DFT results

When KICl2 (P21/c) is measured, the volume is 33.47 Å³/atom (diffraction). Calculations on KICl₂ (C2/c) with SG4 yield an average volume per atom of 39.7 A^3/atom.
Calculations on Y₆Cu₆Te₂Se (P6̄2m) with mBEEF yield an electronic density of states near the Fermi level (within about 0.4 eV) of 0.613 states/eV per atom.
Calculations on HfZr₅GaBi₂ (Amm2) with PBEsol yield a longitudinal sound velocity vl (polycrystalline) of 4.466 km s⁻¹, a S-wave velocity of the polycrystalline material of 2.435 km s⁻¹ and a Debye characteristic temperature from elastic data of 288.6 K.
With r2SCAN, we obtain for BaLa₄Mg (P4/mmm) a lattice parameter a of 3.865 Å, a unit cell dimension c of 15.50 Å, a ρ_calc of 5.141 g/cm3, a mean nearest-neighbour distance of 3.595 Å and an avg. distance from Ba to its 12 NNs of 4.095 Å.
With HSE06, we obtain for Cs₂PdH₄ (I4/mmm) a C44 of 4.78 GPa, a Poisson's ratio (Voigt–Reuss–Hill average) of 0.312, a longitudinal sound velocity vl (polycrystalline) of 2.276 km s⁻¹, a S-wave velocity of the polycrystalline material of 1.190 km s⁻¹ and a Debye characteristic temperature from elastic data of 135.1 K.
Calculations on neutral hydrogen in an interstitial position (Hᵢ) in RbBe₂F₅ (C2) (32-atom cell, from the pure elements) with r2SCAN+rVV10 yield a defect formation enthalpy ΔHf of 2.49 eV.
Calculations on AuBi (P6₃/mmc) with r2SCAN+SOC yield a theoretical band gap of 0.00 eV.
Calculations on a sheet of Sb2Te3 (P-3m1) (1 layer) with SCAN+rVV10 yield an ionization energy of 5.08 eV.